Calculated properties

When Sc2MgZr (P4/mmm) is calculated with DFT-r2SCAN (remark: metallic, and in good metals electrons carry most of the heat), the electronic thermal conductivity κe at 300 K estimated using the Wiedemann-Franz law is 13 W m-1 K-1, the ratio of bulk to shear moduli (K/G) is 1.82, the speed of longitudinal sound waves is 5.36 km s⁻¹, the transverse sound velocity is 3.02 km s⁻¹, the average sound velocity is 3.36 km s⁻¹, the Debye temperature is 348 K and the lower limit of lattice thermal conductivity is 0.77 W m-1 K-1.
When HoCo2B2 (I4/mmm) is calculated with DFT-r2SCAN (remark: metallic, and in good metals electrons carry most of the heat), the electronic thermal conductivity κe at 300 K estimated using the Wiedemann-Franz law is 60 W m-1 K-1, the ratio of bulk to shear moduli (K/G) is 1.33, the speed of longitudinal sound waves is 5.99 km s⁻¹, the transverse sound velocity is 3.67 km s⁻¹, the average sound velocity is 4.05 km s⁻¹, the Debye temperature is 535 K and the lower limit of lattice thermal conductivity is 1.5 W m-1 K-1.
We ran DFT-r2SCAN on ScPt2Zn (I4/mmm) (remark: metallic, and in good metals electrons carry most of the heat) and found that its electronic thermal conductivity κe at 300 K estimated using the Wiedemann-Franz law is 95 W m-1 K-1, its ratio of bulk to shear moduli (K/G) is 2.43, its speed of longitudinal sound waves is 4.50 km s⁻¹, its transverse sound velocity is 2.32 km s⁻¹, its average sound velocity is 2.60 km s⁻¹, its Debye temperature is 310 K and its lower limit of lattice thermal conductivity is 0.81 W m-1 K-1.
When ZrRe2 (P6_3/mmc) is calculated with DFT-r2SCAN (remark: metallic, and in good metals electrons carry most of the heat), the electronic thermal conductivity κe at 300 K estimated using the Wiedemann-Franz law is 11 W m-1 K-1, the ratio of bulk to shear moduli (K/G) is 3.77, the speed of longitudinal sound waves is 4.94 km s⁻¹, the transverse sound velocity is 2.19 km s⁻¹, the average sound velocity is 2.47 km s⁻¹, the Debye temperature is 284 K and the lower limit of lattice thermal conductivity is 0.77 W m-1 K-1. In the lab, it shows a Debye temperature of 297 K (hexagonal MgZn2-type C14 Laves phase, ceramic, calorimetric, low-temperature specific heat).
We ran DFT-r2SCAN on Sc2As (P4/nmm) (remark: metallic, and in good metals electrons carry most of the heat) and found that its electronic thermal conductivity κe at 300 K estimated using the Wiedemann-Franz law is 17 W m-1 K-1, its ratio of bulk to shear moduli (K/G) is 1.43, its speed of longitudinal sound waves is 6.13 km s⁻¹, its transverse sound velocity is 3.69 km s⁻¹, its average sound velocity is 4.08 km s⁻¹, its Debye temperature is 448 K and its lower limit of lattice thermal conductivity is 1.0 W m-1 K-1.
When SrMgAuSi2 (I-4m2) is calculated with DFT-r2SCAN (remark: metallic, and in good metals electrons carry most of the heat), the electronic thermal conductivity κe at 300 K estimated using the Wiedemann-Franz law is 54 W m-1 K-1, the ratio of bulk to shear moduli (K/G) is 1.43, the speed of longitudinal sound waves is 4.93 km s⁻¹, the transverse sound velocity is 2.96 km s⁻¹, the average sound velocity is 3.28 km s⁻¹, the Debye temperature is 357 K and the lower limit of lattice thermal conductivity is 0.81 W m-1 K-1.
We ran DFT-r2SCAN on SrHfIr2Al (I-4m2) (remark: metallic, and in good metals electrons carry most of the heat) and found that its electronic thermal conductivity κe at 300 K estimated using the Wiedemann-Franz law is 30 W m-1 K-1, its ratio of bulk to shear moduli (K/G) is 3.03, its speed of longitudinal sound waves is 4.05 km s⁻¹, its transverse sound velocity is 1.94 km s⁻¹, its average sound velocity is 2.18 km s⁻¹, its Debye temperature is 236 K and its lower limit of lattice thermal conductivity is 0.58 W m-1 K-1.
When Hf4GeC2P (P-6m2) is calculated with DFT-r2SCAN (remark: metallic, and in good metals electrons carry most of the heat), the electronic thermal conductivity κe at 300 K estimated using the Wiedemann-Franz law is 25 W m-1 K-1, the ratio of bulk to shear moduli (K/G) is 1.46, the speed of longitudinal sound waves is 5.47 km s⁻¹, the transverse sound velocity is 3.27 km s⁻¹, the average sound velocity is 3.62 km s⁻¹, the Debye temperature is 433 K and the lower limit of lattice thermal conductivity is 1.1 W m-1 K-1.
We ran DFT-r2SCAN on YRh2Ge2 (I4/mmm) (remark: metallic, and in good metals electrons carry most of the heat) and found that its electronic thermal conductivity κe at 300 K estimated using the Wiedemann-Franz law is 28 W m-1 K-1, its ratio of bulk to shear moduli (K/G) is 2.03, its speed of longitudinal sound waves is 5.35 km s⁻¹, its transverse sound velocity is 2.92 km s⁻¹, its average sound velocity is 3.26 km s⁻¹, its Debye temperature is 374 K and its lower limit of lattice thermal conductivity is 0.93 W m-1 K-1.
We ran r2SCAN+rVV10 on ScSb (P63/mmc) (remark: metallic, and in good metals electrons carry most of the heat) and found that its Wiedemann–Franz estimate of the electron thermal conductivity in r2SCAN at 300 K is 33 W m-1 K-1, its ratio of bulk to shear moduli (K/G) is 1.64, its speed of longitudinal sound waves is 4.94 km s⁻¹, its transverse sound velocity is 2.87 km s⁻¹, its average sound velocity is 3.18 km s⁻¹, its Debye temperature is 321 K and its lower limit of lattice thermal conductivity is 0.68 W m-1 K-1.
We ran r2SCAN+rVV10 on Sr2PtZn (R3m) (remark: metallic, and in good metals electrons carry most of the heat) and found that its Wiedemann–Franz estimate of the electron thermal conductivity in r2SCAN at 300 K is 49 W m-1 K-1, its ratio of bulk to shear moduli (K/G) is 2.63, its speed of longitudinal sound waves is 2.81 km s⁻¹, its transverse sound velocity is 1.41 km s⁻¹, its average sound velocity is 1.58 km s⁻¹, its Debye temperature is 148 K and its lower limit of lattice thermal conductivity is 0.31 W m-1 K-1.
We ran DFT-r2SCAN on TiVB4 (P6/mmm) (remark: metallic, and in good metals electrons carry most of the heat) and found that its electronic thermal conductivity κe at 300 K estimated using the Wiedemann-Franz law is 91 W m-1 K-1, its ratio of bulk to shear moduli (K/G) is 1.06, its speed of longitudinal sound waves is 11.4 km s⁻¹, its transverse sound velocity is 7.36 km s⁻¹, its average sound velocity is 8.08 km s⁻¹, its Debye temperature is 1197 K and its lower limit of lattice thermal conductivity is 3.6 W m-1 K-1.
We ran DFT-r2SCAN on BaYPt2 (P4/mmm) (remark: metallic, and in good metals electrons carry most of the heat) and found that its electronic thermal conductivity κe at 300 K estimated using the Wiedemann-Franz law is 51 W m-1 K-1, its ratio of bulk to shear moduli (K/G) is 2.66, its speed of longitudinal sound waves is 3.24 km s⁻¹, its transverse sound velocity is 1.62 km s⁻¹, its average sound velocity is 1.82 km s⁻¹, its Debye temperature is 186 K and its lower limit of lattice thermal conductivity is 0.43 W m-1 K-1.
When CaTiPt2Al (I-4m2) is calculated with DFT-r2SCAN (remark: metallic, and in good metals electrons carry most of the heat), the electronic thermal conductivity κe at 300 K estimated using the Wiedemann-Franz law is 13 W m-1 K-1, the ratio of bulk to shear moduli (K/G) is 3.65, the speed of longitudinal sound waves is 4.29 km s⁻¹, the transverse sound velocity is 1.92 km s⁻¹, the average sound velocity is 2.17 km s⁻¹, the Debye temperature is 241 K and the lower limit of lattice thermal conductivity is 0.63 W m-1 K-1.
When Sc2Se (Cmcm) is calculated with DFT-r2SCAN (remark: metallic, and in good metals electrons carry most of the heat), the electronic thermal conductivity κe at 300 K estimated using the Wiedemann-Franz law is 12 W m-1 K-1, the ratio of bulk to shear moduli (K/G) is 1.70, the speed of longitudinal sound waves is 5.59 km s⁻¹, the transverse sound velocity is 3.21 km s⁻¹, the average sound velocity is 3.57 km s⁻¹, the Debye temperature is 376 K and the lower limit of lattice thermal conductivity is 0.84 W m-1 K-1.
When C40 titanium disilicide (P6_222) is calculated with DFT-r2SCAN (remark: metallic, and in good metals electrons carry most of the heat), the electronic thermal conductivity κe at 300 K estimated using the Wiedemann-Franz law is 54 W m-1 K-1, the ratio of bulk to shear moduli (K/G) is 1.19, the speed of longitudinal sound waves is 8.82 km s⁻¹, the transverse sound velocity is 5.56 km s⁻¹, the average sound velocity is 6.11 km s⁻¹, the Debye temperature is 756 K and the lower limit of lattice thermal conductivity is 1.9 W m-1 K-1. When TiSi2 (Fddd) is measured, the longitudinal speed of sound is 8.63 km/s (at room temperature, from the elastic constants, on a single crystal), the transverse speed of sound is 5.345 km/s (single crystal, Hill average of Nakamura's measured single-crystal elastic constants), the mean speed of sound is 5.894 km/s (single crystal, Hill average of Nakamura's measured single-crystal elastic constants) and the Debye temperature is 662 K (single crystal, calorimetric, T^3 term of the specific heat).
We ran DFT-r2SCAN on Ni3Ga2Al (P4/mmm) (remark: metallic, and in good metals electrons carry most of the heat) and found that its electronic thermal conductivity κe at 300 K estimated using the Wiedemann-Franz law is 81 W m-1 K-1, its ratio of bulk to shear moduli (K/G) is 2.88, its speed of longitudinal sound waves is 5.70 km s⁻¹, its transverse sound velocity is 2.78 km s⁻¹, its average sound velocity is 3.12 km s⁻¹, its Debye temperature is 408 K and its lower limit of lattice thermal conductivity is 1.2 W m-1 K-1.
We ran DFT-r2SCAN on LaZnAl3 (I-4m2) (remark: metallic, and in good metals electrons carry most of the heat) and found that its electronic thermal conductivity κe at 300 K estimated using the Wiedemann-Franz law is 26 W m-1 K-1, its ratio of bulk to shear moduli (K/G) is 1.89, its speed of longitudinal sound waves is 5.25 km s⁻¹, its transverse sound velocity is 2.92 km s⁻¹, its average sound velocity is 3.26 km s⁻¹, its Debye temperature is 353 K and its lower limit of lattice thermal conductivity is 0.82 W m-1 K-1.
We ran DFT-r2SCAN on TmPd2In (Fm-3m) (remark: metallic, and in good metals electrons carry most of the heat) and found that its electronic thermal conductivity κe at 300 K estimated using the Wiedemann-Franz law is 43 W m-1 K-1, its ratio of bulk to shear moduli (K/G) is 3.03, its speed of longitudinal sound waves is 3.97 km s⁻¹, its transverse sound velocity is 1.90 km s⁻¹, its average sound velocity is 2.14 km s⁻¹, its Debye temperature is 240 K and its lower limit of lattice thermal conductivity is 0.62 W m-1 K-1.
We ran DFT-r2SCAN on Mg2TaAlB8 (P6/mmm) (remark: metallic, and in good metals electrons carry most of the heat) and found that its electronic thermal conductivity at 300 K from the Wiedemann–Franz law (PBEsol) is 72 W m-1 K-1, its ratio of bulk to shear moduli (K/G) is 1.22, its speed of longitudinal sound waves is 8.84 km s⁻¹, its transverse sound velocity is 5.54 km s⁻¹, its average sound velocity is 6.10 km s⁻¹, its Debye temperature is 868 K and its lower limit of lattice thermal conductivity is 2.5 W m-1 K-1.
When CaNi3AgB (P6/mmm) is calculated with DFT-r2SCAN (remark: metallic, and in good metals electrons carry most of the heat), the electronic thermal conductivity κe at 300 K estimated using the Wiedemann-Franz law is 63 W m-1 K-1, the ratio of bulk to shear moduli (K/G) is 2.23, the speed of longitudinal sound waves is 5.42 km s⁻¹, the transverse sound velocity is 2.87 km s⁻¹, the average sound velocity is 3.21 km s⁻¹, the Debye temperature is 401 K and the lower limit of lattice thermal conductivity is 1.1 W m-1 K-1.
We ran DFT-r2SCAN on Pt3ZnB (R-3m) (remark: metallic, and in good metals electrons carry most of the heat) and found that its electronic thermal conductivity κe at 300 K estimated using the Wiedemann-Franz law is 21 W m-1 K-1, its ratio of bulk to shear moduli (K/G) is 2.80, its speed of longitudinal sound waves is 4.23 km s⁻¹, its transverse sound velocity is 2.08 km s⁻¹, its average sound velocity is 2.33 km s⁻¹, its Debye temperature is 287 K and its lower limit of lattice thermal conductivity is 0.79 W m-1 K-1.
When L1₁-ordered PtCu is calculated with DFT-r2SCAN (remark: metallic, and in good metals electrons carry most of the heat), the electronic thermal conductivity κe at 300 K estimated using the Wiedemann-Franz law is 220 W m-1 K-1, the ratio of bulk to shear moduli (K/G) is 2.68, the speed of longitudinal sound waves is 4.56 km s⁻¹, the transverse sound velocity is 2.27 km s⁻¹, the average sound velocity is 2.55 km s⁻¹, the Debye temperature is 318 K and the lower limit of lattice thermal conductivity is 0.89 W m-1 K-1. In experiments on it, the Debye temperature is 314 K (from the low-temperature heat capacity, on a sample with 50.44 at.% Pt).
When La2CCl (R-3m) is calculated with DFT-r2SCAN (remark: metallic, and in good metals electrons carry most of the heat), the electronic thermal conductivity κe at 300 K estimated using the Wiedemann-Franz law is 16 W m-1 K-1, the ratio of bulk to shear moduli (K/G) is 1.98, the speed of longitudinal sound waves is 4.46 km s⁻¹, the transverse sound velocity is 2.45 km s⁻¹, the average sound velocity is 2.73 km s⁻¹, the Debye temperature is 283 K and the lower limit of lattice thermal conductivity is 0.63 W m-1 K-1.
When Ti3S4 (P6_3/m) is calculated with DFT-r2SCAN (remark: metallic, and in good metals electrons carry most of the heat), the electronic thermal conductivity κe at 300 K estimated using the Wiedemann-Franz law is 10 W m-1 K-1, the ratio of bulk to shear moduli (K/G) is 1.44, the speed of longitudinal sound waves is 6.70 km s⁻¹, the transverse sound velocity is 4.02 km s⁻¹, the average sound velocity is 4.45 km s⁻¹, the Debye temperature is 497 K and the lower limit of lattice thermal conductivity is 1.2 W m-1 K-1.
When Fe6Ge2B (P-62m) is calculated with DFT-r2SCAN (remark: metallic, and in good metals electrons carry most of the heat), the electronic thermal conductivity at 300 K from the Wiedemann–Franz law (PBEsol) is 32 W m-1 K-1, the ratio of bulk to shear moduli (K/G) is 2.12, the speed of longitudinal sound waves is 6.09 km s⁻¹, the transverse sound velocity is 3.28 km s⁻¹, the average sound velocity is 3.66 km s⁻¹, the Debye temperature is 485 K and the lower limit of lattice thermal conductivity is 1.4 W m-1 K-1.
We ran DFT-r2SCAN on CaRh2Ge2 (I4/mmm) (remark: metallic, and in good metals electrons carry most of the heat) and found that its electronic thermal conductivity κe at 300 K estimated using the Wiedemann-Franz law is 56 W m-1 K-1, its ratio of bulk to shear moduli (K/G) is 1.78, its speed of longitudinal sound waves is 5.20 km s⁻¹, its transverse sound velocity is 2.95 km s⁻¹, its average sound velocity is 3.28 km s⁻¹, its Debye temperature is 373 K and its lower limit of lattice thermal conductivity is 0.90 W m-1 K-1.
When Ti3GaB4 (Pmmm) is calculated with DFT-r2SCAN (remark: metallic, and in good metals electrons carry most of the heat), the electronic thermal conductivity κe at 300 K estimated using the Wiedemann-Franz law is 28 W m-1 K-1, the ratio of bulk to shear moduli (K/G) is 1.16, the speed of longitudinal sound waves is 9.19 km s⁻¹, the transverse sound velocity is 5.82 km s⁻¹, the average sound velocity is 6.40 km s⁻¹, the Debye temperature is 880 K and the lower limit of lattice thermal conductivity is 2.5 W m-1 K-1.
When PdAg3 (I4/mmm) is calculated with DFT-r2SCAN (remark: metallic, and in good metals electrons carry most of the heat), the electronic thermal conductivity κe at 300 K estimated using the Wiedemann-Franz law is 430 W m-1 K-1, the ratio of bulk to shear moduli (K/G) is 3.39, the speed of longitudinal sound waves is 3.96 km s⁻¹, the transverse sound velocity is 1.82 km s⁻¹, the average sound velocity is 2.05 km s⁻¹, the Debye temperature is 240 K and the lower limit of lattice thermal conductivity is 0.65 W m-1 K-1.
When Hf2Nb2In (I4/mmm) is calculated with DFT-r2SCAN (remark: metallic, and in good metals electrons carry most of the heat), the electronic thermal conductivity κe at 300 K estimated using the Wiedemann-Franz law is 22 W m-1 K-1, the ratio of bulk to shear moduli (K/G) is 2.46, the speed of longitudinal sound waves is 4.26 km s⁻¹, the transverse sound velocity is 2.18 km s⁻¹, the average sound velocity is 2.45 km s⁻¹, the Debye temperature is 267 K and the lower limit of lattice thermal conductivity is 0.65 W m-1 K-1.
We ran r2SCAN+rVV10 on NaBi (P4/mmm) (remark: metallic, and in good metals electrons carry most of the heat) and found that its Wiedemann-Franz electronic thermal conductivity κel at 300 K in PBEsol with spin-orbit coupling is 33 W m-1 K-1, its ratio of bulk to shear moduli (K/G) is 2.17, its speed of longitudinal sound waves is 2.82 km s⁻¹, its transverse sound velocity is 1.50 km s⁻¹, its average sound velocity is 1.68 km s⁻¹, its Debye temperature is 165 K and its lower limit of lattice thermal conductivity is 0.35 W m-1 K-1. In the lab, it shows a Debye temperature of 140 K (tetragonal, calorimetric, low-temperature heat capacity).
When Ta5Si (Cmmm) is calculated with DFT-r2SCAN (remark: metallic, and in good metals electrons carry most of the heat), the electronic thermal conductivity κe at 300 K estimated using the Wiedemann-Franz law is 21 W m-1 K-1, the ratio of bulk to shear moduli (K/G) is 3.24, the speed of longitudinal sound waves is 4.40 km s⁻¹, the transverse sound velocity is 2.06 km s⁻¹, the average sound velocity is 2.32 km s⁻¹, the Debye temperature is 267 K and the lower limit of lattice thermal conductivity is 0.71 W m-1 K-1.